Computed values

Crystal; Space group; Case; Theory; Remark; Result; lab value
HgBe3S3Se; R3m; -; r²SCAN; -; ε_s 10.5; -
tetragonal Cs₂F₅Hg; #123; -; HSE06; -; DOS within ~0.2 eV of E_F 0.598 states/eV per atom; -
tetragonal Mo₄Nb₃Ta; #123; -; LDA; -; atomic volume 16.0 Å³/atom; -
CsKPdGe2; P-6m2; -; TM; -; atomic volume 40.8 Å³/atom; -
CdGeP₂ chalcopyrite; -; -; PET-OMat-S (machine-learned potential); without LO-TO splitting; highest optical phonon frequency at Γ 364 cm^-1; -
tetragonal AgRhTi₄; #123; -; MACE-MPA-0 (machine-learned potential); -; heat of formation -0.33 eV per atom; -
trigonal Hf₃S₃Se₂Te; #156; biaxially strained by +2.25% in the (0001) plane, cell otherwise fixed; rVV10; without LO-TO splitting; highest optical phonon frequency at Γ 288 cm^-1; -
tetragonal AuPt₂Zn; #119; biaxially strained by -1% in the (001) plane; GGA-PBEsol; -; atomic volume 15.1 Å³/atom; -
cubic Ba₃GeN; #221; with the lattice vectors of Ba₃SnN; vdW-DF-cx; -; DOS within ~0.2 eV of E_F 1.466 states/eV per atom; -
rhombohedral O₄Sc₂Zn; #160; -; GGA-PBEsol; -; electron effective mass m* 0.80 m_0; -
tetragonal CuO₄P; #82; with the lattice vectors of CuAsO₄; r2SCANh; -; theoretical VBM–CBM gap 1.13 eV; -
trigonal Al₂GeMn₂; #164; -; BEEF-vdW; -; "DOS within ~0.2 eV of E_F 0.600 states/eV per atom; electron spin polarization in an energy window around E_F 5.65 %; maximum local spin moment 2.073 Bohr magnetons"; -
cubic Hg₃MgSe₄; #215; -; HSE06; -; theoretical VBM–CBM gap 0.75 eV; -
CH5NO2; Pc; at 1 GPa; HSE06+D3(BJ); -; atomic volume 8.3 Å³/atom; -
LaGaSe2; P21; -; HSE06; -; theoretical lowest direct bandgap 1.261 eV; -
hexagonal Co₃Zn; #187; -; GGA-PBEsol; -; magnetic moment 1.02 μB/atom; -
HgSnSe; Cmme; at 6 GPa; r2SCAN+SOC; -; atomic volume 23.8 Å³/atom; -
hexagonal InNi₃; #194; biaxially strained by +4.5% in the (11-20) plane; HISS; doubtful: the cell isn't fully relaxed; "DOS within ~0.2 eV of E_F 0.325 states/eV per atom; electron spin polarization in an energy window around E_F -6.36 %; maximum local spin moment 0.970 Bohr magnetons; E(ε) − E(0) 59.39 meV atom⁻¹; mean in-plane stress σ_∥ (positive = tensile) 8.391 GPa"; -
kesterite Cu₂GeS₄Zn; #82; biaxially strained by +3% in the (110) plane; HSE06; -; "theoretical lowest direct bandgap 1.818 eV; E(ε) − E(0) 14.90 meV atom⁻¹; mean in-plane stress σ_∥ (positive = tensile) 4.065 GPa"; unstrained Cu2GeS4Zn (I-4): band gap 2.11 eV (10 K, optical transmission)
tetragonal KLi₂O₄V; #121; -; r2SCAN0; -; atomic volume 12.3 Å³/atom; -
tetragonal AgAsCuO₄; #82; sheared by +3% between the [100] and [001] axes; r²SCAN; -; magnetic moment 0.14 μB/atom; -
monoclinic MgSeTeZn; #9; -; HSE06; doubtful: it includes the strain energy of another functional's geometry; alloy formation enthalpy from the I-42d parent compounds Zn₂SeTe and Mg₂SeTe 8.074 meV atom⁻¹; -
rhombohedral Hg₇S₂Se₂Te₃; #160; -; Stillinger-Weber (force field); -; "Hill-averaged shear modulus G_H 16.35 GPa; Hill-averaged Young's modulus 44.16 GPa; elastic stiffness coefficient c11 70.85 GPa; elastic stiffness coefficient c12 38.18 GPa; elastic stiffness coefficient c13 36.80 GPa; elastic stiffness coefficient c33 79.42 GPa"; -
monoclinic BiO₄Sc; #15; -; M06-SX; -; theoretical lowest direct bandgap 3.159 eV; -
tetragonal CdMgP₄Si₂; #82; -; WC; doubtful: it includes the strain energy of another functional's geometry; heat of formation -0.32 eV per atom; -
tetragonal GaNi₂Pd; #123; biaxially strained by -1.6% in the (110) plane; PBEsol+DMFT; -; "largest persistent d-electron local moment in the paramagnet 0.243 Bohr magnetons; maximum instantaneous local moment of a d shell 1.015 Bohr magnetons; quasiparticle mass enhancement 1.902"; -
hexagonal CuGaLu; #194; -; PET-OMAD-S (machine-learned potential); -; atomic volume 17.5 Å³/atom; -
monoclinic C₄Nb₃Zr₃; #5; -; r²SCAN; -; DOS within ~0.2 eV of E_F 0.607 states/eV per atom; -
YSc3Pd4; P4/mmm; -; SevenNet-0 (machine-learned potential); without LO-TO splitting; highest optical phonon frequency at Γ 196 cm^-1; -
tetragonal IrMo₂Rh; #139; -; MACE-MPA-0 (machine-learned potential); -; "elastic stiffness coefficient c44 196.2 GPa; Poisson's ratio from the Hill-averaged bulk and shear moduli 0.267; longitudinal wave velocity of the polycrystalline aggregate 6.307 km/s; v_t (polycrystal) 3.555 km/s; Debye temperature Θ_D from the average sound velocity 478.7 K"; -
trigonal Al₃Cu₂; #164; -; GGA-PBEsol; -; "DOS within ~0.2 eV of E_F 0.263 states/eV per atom; Hill-averaged shear modulus G_H 49.91 GPa; Hill-averaged Young's modulus 130.3 GPa; elastic stiffness coefficient c11 186.9 GPa; elastic stiffness coefficient c12 87.88 GPa; elastic stiffness coefficient c13 56.54 GPa"; -
tetragonal NiPd₂; #139; ε = +3% along [001], all other strain components zero; PBEsol+DMFT; -; theoretical VBM–CBM gap 0.00 eV; -